Calculated properties

According to BEEF-vdW, tetragonal BaC2 (I4/mmm) has a lattice constant a of 4.420 Å and a lattice constant c of 7.262 Å. In the lab, it shows a = 4.4, c = 7.04 Å (CaC2 type).
At the DFT (PBE) level, Bi2O2Se (I4/mmm) shows a lattice constant a of 3.928 Å and a lattice constant c of 12.414 Å. In experiments on it, a = 3.88, c = 12.16 Å (tetragonal layered).
According to r2SCAN meta-GGA, Ba4B11O20F (Cmc2_1) has a lattice constant a of 18.874 Å, a lattice constant b of 10.758 Å and a lattice constant c of 8.665 Å. As measured, it has a = 18.811, b = 10.715, c = 8.603 Å (296 K, diffraction, on the paper's own axes).
According to r2SCAN meta-GGA, omeiite (OsAs2) has a lattice constant a of 5.420 Å, a lattice constant b of 6.208 Å and a lattice constant c of 3.041 Å. When it is measured, a = 5.406, b = 6.175, c = 2.994 Å (298 K, diffraction, on the paper's own axes).
According to PBE+D3, Heusler SnVNi2 (Fm-3m) has a lattice constant a of 5.973 Å. Experiment gives it a = 6.035 Å (diffraction).
At the B3LYP level, xenotime HoPO4 shows a lattice constant a of 6.925 Å and a lattice constant c of 6.040 Å. In the lab, it shows a = 6.901, c = 6.031 Å (zircon).
At the PBE+D3 level, Bi4Ge3O12 (I-43d) shows a lattice constant a of 10.558 Å. As measured, it has a = 10.513 Å (X-ray diffraction).
At the vdW-DF3-opt2 level, SnTi2C MAX phase shows a lattice constant a of 3.158 Å and a lattice constant c of 13.666 Å. When it is measured, a = 3.163, c = 13.679 Å (211 MAX phase).
At the r2SCAN+rVV10 level, Zr5Sn3 (P63/mcm) shows a lattice constant a of 8.496 Å and a lattice constant c of 5.773 Å. As measured, it has a = 8.46, c = 5.78 Å (D8_8 type, single crystal, X-ray diffraction).
At the r2SCAN+rVV10 level, tetragonal spinel NbZnLiO4 (P4_322) shows a lattice constant a of 6.056 Å and a lattice constant c of 8.318 Å. In experiments on it, a = 6.079, c = 8.401 Å (spinel-type, tetragonal, powder).
According to vdW-DF3-opt2, tetragonal WSi2 (I4/mmm) has a lattice constant a of 3.221 Å and a lattice constant c of 7.850 Å. When it is measured, a = 3.21, c = 7.88 Å (tetragonal).
At the r2SCAN meta-GGA level, cubic RuSe2 shows a lattice constant a of 5.977 Å. Experimentally, RuSe2 (Pa-3) has a = 5.92 Å (C2 (pyrite type)).